Simulation summary

compound, space group, functional, remark, result, lab value
Ge-III, -, GFN1-xTB (tight binding), -, polycrystalline longitudinal elastic wave velocity v_l 4.521 km s⁻¹; polycrystalline transverse sound velocity 2.667 km s⁻¹; Debye temperature from elastic constants 312.2 K, "Ge (Fd-3m): longitudinal speed of sound 5400 m/s; Ge (cubic, Fd-3m): transverse speed of sound 3.207 km/s (0 K); Ge (phase not stated): Debye temperature 374 K (listed as high-temperature value)"
Fe, Fm-3m, LDA, doubtful, C44 289.1 GPa; Poisson's ratio (Hill) 0.251; polycrystalline longitudinal elastic wave velocity v_l 8.059 km s⁻¹; polycrystalline transverse sound velocity 4.644 km s⁻¹; Debye temperature from elastic constants 720.7 K, "Fe (Im-3m): longitudinal speed of sound 5.94 km/s (polycrystal), transverse speed of sound 3.178 km/s (298 K, quasi-isotropic); Fe (α): Poisson's ratio 0.29 (298 K, isotropic solid); Fe (α, bcc): Debye temperature 464 K (calorimetric, low-temperature limit)"